PBEsol predicts that a N dopant on an O site (NO) in CaSeO$_{4}$ (No. 88) (1 of 16 replaced) has an energy of substitution of 4.66 eV.

WC predicts that CsRbGa2S4 (C2) (remark: doubtful: it includes the strain energy of another functional's geometry) has an E$_{mix}$ (ref. CsGaS$_{2}$ and RbGaS$_{2}$, both C2/c) of 2.731 meV/atom.

LDA gives Ta$_{3}$Ga (No. 223) a density of states within about 0.4 eV of the Fermi energy of 1.209 states/eV per atom.

PET-OMat-S (machine-learned potential) predicts that Cu$_{2}$AgSn (No. 225) has a V/N of 16.1 Å^3/atom.

PBE+D3(BJ) gives a 2D form of MoSeTe (No. 160) (number of layers: 3) an avg. NN distance r$_{NN}$ of 2.599 angstrom, a thickness between the outermost atoms of 16.76 angstrom and a mean interlayer d-spacing of 6.632 angstrom.

PBEsol predicts that the (110) Li$_{2}$AgCd surface (No. 216) (9.1 Å slab) has an avg. NN distance r$_{NN}$ of 2.742 angstrom, a film thickness t from the outermost nuclear positions of 7.145 angstrom and a shortest interatomic distance of 2.706 angstrom.

LDA predicts that a neutral Si antisite on the Ge site (SiGe) in ordered Sn$_{0.25}$Ge$_{0.125}$Si$_{0.625}$ (No. 38) (32-atom host supercell, chemical potentials taken from the elemental phases) (remark: doubtful: it includes the strain energy of another functional's geometry) has an energy of formation of 0.07 eV.

HSE06 predicts that Mg$_{3}$P$_{2}$ (No. 164) has a computed energy gap of 1.83 eV. In experiments on Mg3P2 (Ia-3), the band gap is 1.6 eV (approximate value).

PBE gives the Ge3SSeTe(11-20) surface (P3m1) (9.9 Å film) an electron affinity χ of 4.04 eV.

MACE-MPA-0 (machine-learned potential) gives SnGeSi6O16 (C2) a V/N of 16.6 Å^3/atom.

WC predicts that B substituting for Si (site 2 of 3) in SnSi3Ge4 (Cm) (8.33% B) has a computed energy gap between occupied and unoccupied states of 0.000 eV.

PBE predicts that Mn substituting for Cr in C15 NbCr2 (Fd-3m) (1 in 16) has a cell length a of 6.938 angstrom, an average distance from the impurity site to the 6 nearest atoms of 2.448 angstrom and a relative variation of the volume per atom of -0.369 %.

PBE gives NaAu2 (I41/amd) (under -0.5% of biaxial strain in the (001) plane) a density of states within about 0.4 eV of the Fermi energy of 0.271 states/eV per atom.

r2SCAN+SOC gives the (001) Zintl phase NaTl surface (17.3 Å slab) (remark: doubtful: it includes the strain energy of another functional's geometry) a γ$_{surf}$ of 0.44 J m⁻².

PW91 gives the (010) ZrNb$_{2}$ surface (No. 69) (4.9 Å slab) (remark: doubtful) a density of states at the Fermi level of 1.823 states/eV per atom.

LDA predicts that Cs$_{2}$PbGeI$_{6}$ (No. 26) (remark: doubtful) has a hole effective mass m$_{h}$* harmonically averaged over directions of 0.798 mₑ.

PET-OMat-S (machine-learned potential) predicts that a neutral Ga vacancy (VGa) in ordered TiGa$_{0.5}$Al$_{0.5}$ (No. 65) (32-atom supercell at +0.75% (100) epitaxial strain ({100} in tetragonal indexing), pure-element chemical potentials) has an energy of formation of 2.50 eV.

PBE predicts that PdNiGaAl (No. 99) has a density of states within about 0.2 eV of the Fermi energy of 0.361 states/eV per atom and an avg. Fermi velocity v$_{F}$ of 8.115 10⁵ m/s.

PBE gives the (010) ordered TaAs$_{0.5}$P$_{0.5}$ surface (No. 44) (6.8 Å slab) an E$_{vac}$ − E$_{F}$ of 4.72 eV.

PBEsol gives the (10-10) surface of KAlMo2O8 (P-3m1) (9.7 Å film) a computed direct gap E$_{g}$,dir of 0.739 eV.

PBE predicts that the (001) surface of SnSiGe2 (C2/m) (14.2 Å film, hydrogen-capped) has a nucleus-to-nucleus film thickness excluding hydrogen atoms of 13.71 angstrom and a minimum pair distance r$_{min}$ (H atoms omitted) of 2.417 angstrom.

PBEsol gives ZrSiSe (No. 129) a cell length a of 3.579 angstrom, a c-axis lattice parameter of 8.459 angstrom, a mass density of 6.077 g/cm³, an avg. NN distance r$_{NN}$ of 2.668 angstrom and an avg. distance from Zr to its 9 NNs of 2.806 angstrom. Experiment gives ZrSiSe (P4/nmm) a = 3.623 Å (tetragonal) and a density of 5.98 g/cm³ (tetragonal, X-ray density).

PBE predicts that SbPbAsO6 (P312) has a computed direct gap E$_{g}$,dir of 2.350 eV.

PBE predicts that GeC (No. 5) has a density of states within about 0.4 eV of the Fermi energy of 0.284 states/eV per atom.

PBEsol gives NbNi3 (Pmmn) a V/N of 11.9 Å^3/atom. Experiment gives it a volume of 12.44 Å³/atom (diffraction).

PBEsol gives a Te dopant on a P site (TeP) in ordered AlP$_{0.5}$As$_{0.5}$ (No. 115) (1 of 8 replaced) (remark: doubtful: it includes the strain energy of another functional's geometry) an energy of substitution of 1.33 eV.

PET-OMat-S (machine-learned potential) gives OsCoSb$_{4}$ (No. 10) a V/N of 21.3 Å^3/atom.

PBEsol gives the (0001) surface of 4H-Ag (P63/mmc) (16.9 Å film) a density of states within about 0.2 eV of the Fermi energy of 0.291 states/eV per atom.

PBE gives a neutral Zn vacancy in ZnO (F-43m) (32-atom cell) an average outward relaxation of the first-neighbor shell around the defect of 0.223 angstrom and a maximum atomic displacement in the host lattice of 0.223 angstrom.

PBEsol predicts that CoAu (No. 123) has a net spin moment of 0.86 μB/atom.

PBEsol predicts that the (110) InP surface (6.2 Å slab) has an electron affinity χ of 4.67 eV. Experiment gives the (110) surface of InP (F-43m) an electron affinity of 4.38 eV (single crystal, (110) face, photoelectric threshold minus gap).

HSE06 gives a 2D form of 1T-HfS$_{2}$ (number of layers: 4) a computed energy gap of 1.88 eV. As measured, bulk HfS2 (1T octahedral layered, P-3m1) has a band gap of 1.96 eV.